Simulation summary

| Crystal | Space group | System | Functional | Remark | Result | expt. |
|---|---|---|---|---|---|---|
| Ta10AgAu | C2/m | - | DFT (r2SCAN) | - | density of states within about 0.4 eV of the Fermi level 0.912 states/eV per atom; highest zone-centre vibration of the computed cell 179.9 cm⁻¹; energy of mixing from Ta5Au and Ta5Ag in the Cmmm structure -2.827 meV/atom | - |
| zinc-blende BeO | - | biaxially strained by +1.5% in the (001) plane | Tersoff (force field) | - | energy relative to the unstrained cell 4.455 meV/atom; mean in-plane stress, positive in tension 6.319 GPa | - |
| Al₂Ga₄N₄PSb | Cm, no. 8 | - | hybrid DFT (HSE06) | - | density of states within about 0.4 eV of the Fermi level 0.044 states/eV per atom; highest zone-centre vibration of the computed cell 667.4 cm⁻¹ | - |
| defect chalcopyrite HgIn₂Se₄ | - | - | DFT (LDA) | - | volume 27.0 Å³ per atom | volume 28.00 Å³/atom (diffraction) |
| CdCsF₆Y | P312, no. 149 | - | DFT-PBEsol | - | lowest optical phonon at the zone centre (negative if imaginary) 55.15 cm⁻¹; mean electronic relative permittivity 2.087; long-wavelength refractive index (mean over directions) 1.445; birefringence (extraordinary less ordinary index) -0.053 | - |
| Os₂PbTi | Fm3̄m, no. 225 | - | PET-MAD-S 1.6 (machine-learned potential) | without LO-TO splitting | highest zone-center phonon 195 cm⁻¹ | - |
| Au2SnInSb | P3m1 | - | DFT-PBEsol | - | resistivity times mean free path, ρλ (in the basal plane) 10.13 10⁻¹⁶ Ω m²; resistivity times mean free path, ρλ (along c) 9.928 10⁻¹⁶ Ω m²; Poisson's ratio (Hill average) 0.457; longitudinal speed of sound in a polycrystal 2.828 km/s; transverse speed of sound in a polycrystal 0.794 km/s; elastic Debye temperature 93.61 K | - |
| Be₂HgS₄Zn | P4̄2m, no. 111 | biaxially strained by +0.5% in the (001) plane | PET-OMAD-S (machine-learned potential) | - | energy relative to the unstrained cell 0.303 meV/atom; mean in-plane stress, positive in tension 0.518 GPa | - |
| Al₃Cu₂Ni | Cmmm, no. 65 | - | DFT (r2SCAN) | - | formation energy -0.38 eV per atom | - |
| InN₃Sc₂ | Immm, no. 71 | P = 5 GPa | DFT (r2SCAN) | - | longest distance from Sc to its first shell of neighbours 2.267 Å; change in volume -2.324 % | - |
| BaCaPd2O6 | Amm2 | - | r²SCAN+D3(BJ) | doubtful | mean electronic relative permittivity 9.542; long-wavelength refractive index (mean over directions) 3.089 | - |
| In2GaAlO6 | P-6m2 | at 5 GPa | hybrid DFT (HSE06) | - | calculated band gap 3.72 eV | - |
| Ge₂N₃P | P2₁, no. 4 | - | evGW@r²SCAN | - | calculated band gap 1.34 eV | - |
| ordered Cd₀.₈Hg₀.₂Se | R3m, no. 160 | - | MACE-MPA-0+D3(BJ) (machine-learned potential) | - | elastic constant C44 9.39 GPa; Poisson's ratio (Hill average) 0.386; longitudinal speed of sound in a polycrystal 3.117 km/s; transverse speed of sound in a polycrystal 1.345 km/s; elastic Debye temperature 147.1 K | - |
| Sc2S2Te | Immm | +4.5% biaxial strain in the (100) plane | hybrid DFT (HSE06) | - | calculated band gap 1.40 eV | - |
| HfPtCuIn | F-43m | - | PET-OMat-S (machine-learned potential) | - | volume 17.3 Å³ per atom | - |
| As₃SScY₃ | Amm2, no. 38 | - | DFT (r2SCAN) | - | volume 22.9 Å³ per atom | - |
| BaZnCu | P-6m2 | on the lattice of BaAuCu | DFT-PBEsol | doubtful | Drude plasma energy (along c) 4.251 eV | - |
| FeIn₂RuSc₂ | Amm2, no. 38 | [100] axis strained uniaxially by +1.2% | hybrid DFT (HSE06) | - | calculated smallest direct gap 0.891 eV; energy relative to the unstrained cell 1.461 meV/atom; uniaxial stress, positive in tension 2.185 GPa | - |
| Cs2Pb2I3Cl2Br | Amm2 | - | B3LYP | - | calculated band gap 2.74 eV | - |
| CMgScSnTi | Pmmm, no. 47 | - | DFT-PBEsol | - | density of states within about 0.4 eV of the Fermi level 0.565 states/eV per atom; highest zone-centre vibration of the computed cell 611.9 cm⁻¹; energy of mixing from MgSc2CSn and MgTi2CSn in the P4/mmm structure 18.08 meV/atom | - |
| PtZn2Ga | P4/mmm | - | DFT-PBEsol | - | elastic constant C33 295.8 GPa; elastic constant C44 73.36 GPa; Drude plasma energy (mean over directions) 6.695 eV; Drude plasma energy (in the basal plane) 6.571 eV; Drude plasma energy (along c) 6.936 eV; resistivity times mean free path, ρλ (mean over directions) 11.22 10⁻¹⁶ Ω m² | - |
| CFe₂Ga | C2/m, no. 12 | - | DFT (r2SCAN) | not the ground state | volume 10.6 Å³ per atom | - |
| Cd₂GaLiS₄ | I4̄2m, no. 121 | biaxially strained by -3% in the (001) plane | DFT-PBEsol | - | lowest optical phonon at the zone centre (negative if imaginary) 65.48 cm⁻¹ | - |
| AuSn | Pm3̄m, no. 221 | - | MACE-MPA-0 (machine-learned potential) | - | formation energy -0.06 eV per atom | AuSn (P63/mmc): formation enthalpy -30.5 kJ/mol (at 273 K, by metal solution calorimetry) |
| Br₆IrK₂Li | P3̄m1, no. 164 | - | rev-vdW-DF2 | without LO-TO splitting | highest zone-center phonon 297 cm⁻¹ | - |
| Nb2PdSi2 | Immm | +0.75% uniaxial strain along [100] | r²SCAN-L | - | density of states within about 0.2 eV of the Fermi level 0.336 states/eV per atom; energy relative to the unstrained cell 0.525 meV/atom; uniaxial stress, positive in tension 1.593 GPa | - |
| AgPdZn₂ | Fm3̄m, no. 225 | - | N12 | - | bulk modulus 124 GPa | - |
| K₄Li₃NaS₂Se₂ | Fmm2, no. 42 | - | PET-OMAD-S (machine-learned potential) | - | bulk modulus 25 GPa | - |
| Ba2CuO2F | R-3m | +2% biaxial strain in the (0001) plane | vdW-DF-cx | - | energy relative to the unstrained cell 2.926 meV/atom; mean in-plane stress, positive in tension 1.089 GPa | - |
| Mo2Co3Pt | P-6m2 | - | hybrid DFT (HSE06) | - | density of states within about 0.2 eV of the Fermi level 0.660 states/eV per atom; spin polarisation near the Fermi level -17.70 %; largest spin moment on one atom 2.139 μB | - |
| Al₅As₃In₂N₄ | Cm, no. 8 | with the lattice vectors of In₂Ga₅N₄As₃ | DFT-PBEsol | without LO-TO splitting | highest zone-center phonon 663 cm⁻¹ | - |